Computed values

[WC] half-Heusler IrTiSb: direction-averaged hole mass m_h (harmonic mean) = 0.569 mₑ, G_VRH = 65.58 GPa, aggregate Young's modulus Y (VRH) = 174.4 GPa, elastic tensor component C11 = 248.8 GPa, elastic tensor component C12 = 132.2 GPa
[PBEsol] ZnPt3V2 (P4/mmm, no. 123), -1.5% [001] uniaxial strain: frequency of the lowest Γ-point optical mode (negative values denote imaginary frequencies) = 70.15 cm⁻¹
[r²SCAN] ordered Hg0.2Mg0.8S (I-4m2, no. 119) (remark: doubtful): direction-averaged hole mass m_h (harmonic mean) = 0.868 mₑ
[PBEsol] SnCaS3 (R-3c, no. 167): volume = 23 A^3/atom
[LDA] Ga2AlP2Bi (I-4m2, no. 119) (remark: doubtful: it includes the strain energy of another functional's geometry): E_f = -0.2 eV per atom
[r²SCAN] beta-CdP2 (P43212) (remark: without LO-TO splitting): highest optical phonon frequency at Γ = 468 cm⁻¹; vs observed: highest zone-centre phonon 465.7 cm⁻¹ (single crystal, infrared reflectance)
[PBEsol] GaAl2PBi2 (Imm2, no. 44): G_VRH = 27.82 GPa, aggregate Young's modulus Y (VRH) = 70.82 GPa, Poisson's ratio (Hill) = 0.273, v_L (polycrystal) = 3.929 km/s, polycrystalline transverse sound velocity = 2.196 km/s, elastic-constant Debye temperature T_D = 241.2 K
[G0W0+BSE] HBr phase III: binding energy E_bind of the lowest momentum-direct exciton = 1.480 eV, E_X (lowest bright state) = 6.291 eV, index of refraction at 589 nm (excitons included) = 1.682
[HSE06] Sn2CoAuPd (P3m1, no. 156): volume = 18 A^3/atom
[HSE06] PbSnMg2S2Se2 (Cm, no. 8): computed band gap = 1.5 eV
[evGW0@r²SCAN] Ga7NP6 (I-4m2, no. 119): computed band gap = 1.7 eV
[r²SCAN] In2AlGaSe4 (C2): volume = 27 A^3/atom
[r²SCAN+rVV10] SnCaSeO6 (P312, no. 149): CBM effective mass = 0.47 mₑ
[optB86b-vdW] VNbC2 (Pmm2): volume = 10 A^3/atom
[r²SCAN] ordered In0.75Ga0.25P0.5Sb0.5 (Cm, no. 8): min. In–1NN distance = 2.531 Å, maximum first-shell In–neighbour separation r_max = 2.811 Å
[r²SCAN+rVV10] Mo4Se3 (R-3m): volume = 17 A^3/atom
[MS-PBEl] Nb2Li2Se3O (P3m1, no. 156): direction-averaged hole mass m_h (harmonic mean) = 0.934 mₑ
[r²SCAN] BiLi4K2As (Pmm2, no. 25): E_f = -0.7 eV per atom
[RPA@r²SCAN] CuPt2Ta (Pmmm, no. 47): E_f = -0.5 eV per atom
[HSE06] Al3GaYN5 (Imm2, no. 44): computed band gap = 3.2 eV
[r²SCAN] SnNbHf2 (P4/mmm, no. 123): volume = 21 A^3/atom
[r²SCAN+rVV10] Sn2AsPS6 (R3, no. 146) (remark: doubtful): CBM effective mass = 0.44 mₑ
[optB88-vdW] RuSrTeO6 (P312, no. 149): net spin moment = 0.2 μB per atom
[r²SCAN] ordered Mg0.4Cd0.6S0.4Te0.6 (Imm2, no. 44): a = 4.415 Å, b-axis lattice constant = 22.16 Å, c lattice constant = 6.161 Å, ρ = 4.589 g/cm³, average nearest-neighbor distance ⟨d_NN⟩ = 2.609 Å, mean bond length at the Cd site for 4-fold coordination = 2.708 Å
[PBEsol] Ti6CSb (R-3, no. 148): E_f = -0.4 eV per atom
[r²SCAN] IrNaS2 (P-3m1, no. 164): computed E_g (direct) = 1.587 eV
[PBEsol] Au2Pd3Mg (P-3m1, no. 164): frequency of the lowest Γ-point optical mode (negative values denote imaginary frequencies) = 73.66 cm⁻¹
[PET-OMat-S (machine-learned potential)] Pt3Mo (Pmmn, no. 59), +0.8% equibiaxial strain in (100): E(ε) − E(0) = 2.662 meV atom⁻¹, mean biaxial stress (tension positive) = 3.378 GPa
[PBEsol] PbLi2GeS3Se (Cm, no. 8), -2% equibiaxial strain in (010): volume = 21 A^3/atom
[r²SCAN+SOC] LuCaNaH6 (P-6, no. 174), -1.5% equibiaxial strain in (0001): computed E_g (direct) = 4.096 eV
[PBEsol] ordered Ta1.5Nb0.5Co (Fmm2, no. 42): incompressibility = 234 GPa
[PET-MAD-S 1.6 (machine-learned potential)] orthorhombic TaLaO4, -1.5% equibiaxial strain in (100): volume = 13 A^3/atom; vs observed: unstrained TaLaO4 (Cmc21): volume 13.61 Å³/atom (diffraction)